Calculated properties

HSE06 run on monoclinic Li2HgSiSe4 (C2) finished: cell volume per atom = 24 A^3/atom
r²SCAN run on In4Ga3AlAs8 (P-4m2), +3% uniaxial strain along [110] finished: cell volume per atom = 26 A^3/atom
r²SCAN run on tetragonal Ba2YFe3O8 (barium yttrium iron oxide) (P4/mmm), -0.75% (100) biaxial strain finished: cell volume per atom = 13 A^3/atom
PBEsol run on monoclinic BaPt2BiSb (barium platinum bismuth antimonide) (P21/m) finished: cell volume per atom = 25 A^3/atom
PBEsol run on high-temperature cubic Ni3Sn finished: cell volume per atom = 12 A^3/atom; vs experiment: volume = 13.37 Å³/atom (diffraction)
PBEsol run on orthorhombic Sc5SeS4 (Immm), -0.5% axial strain in the [100] direction finished: cell volume per atom = 18 A^3/atom
r²SCAN run on tetragonal intermetallic Ni3Pt4Cu (P4/mmm), pressure: 5 GPa (remark: doubtful) finished: cell volume per atom = 13 A^3/atom
SevenNet-l3i5 (machine-learned potential) run on monoclinic intermetallic MoAu5 (P2/m), +0.8% (001) biaxial strain finished: cell volume per atom = 18 A^3/atom
MACE-MPA-0 (machine-learned potential) run on tetragonal intermetallic SrCu2Ga2 (P4/nmm) finished: cell volume per atom = 19 A^3/atom
PET-OMat-S (machine-learned potential) run on Sc2Se2Te (Immm) finished: cell volume per atom = 27 A^3/atom
MACE-MPA-0 (machine-learned potential) run on tetragonal intermetallic RhCo2Ir2Al5 (P4/mmm) finished: cell volume per atom = 13 A^3/atom
r²SCAN run on monoclinic intermetallic BaIn4Bi2 (C2/m) finished: cell volume per atom = 32 A^3/atom
PBEsol run on cubic CdHg3S4 (cadmium mercury sulfide) (P-43m), +1.5% (110) biaxial strain finished: cell volume per atom = 26 A^3/atom
MACE-MPA-0 (machine-learned potential) run on tetragonal intermetallic MoCo4Al5 (P4/mmm), -3% (100) biaxial strain finished: cell volume per atom = 12 A^3/atom
rVV10 run on Cu2Se3 (R-3m) finished: cell volume per atom = 19 A^3/atom
PBEsol run on Zr4Ir2Co (R-3m), -2% biaxial strain in the (0001) plane finished: cell volume per atom = 19 A^3/atom